First-principles data

Sr₂ZrTiO₆ in I4/m, No. 87; PBE; mean atomic volume: 13.2 Å^3/atom
B2 YZn; RPBE; mean atomic volume: 23.8 Å^3/atom [experiment: volume = 22.56 Å³/atom (diffraction)]
MnP-type palladium monogermanide in Pnma, No. 62, (010) plane strained biaxially by +2%; PET-MAD-S 1.6 (machine-learned potential); mean atomic volume: 16.4 Å^3/atom [experiment: unstrained PdGe (Pnma): volume = 15.75 Å³/atom (diffraction)]
polarite (BiPd), (100) plane strained biaxially by +1.6%; PBEsol; mean atomic volume: 21.1 Å^3/atom [experiment: unstrained BiPd (Cmc21): volume = 20.90 Å³/atom (diffraction)]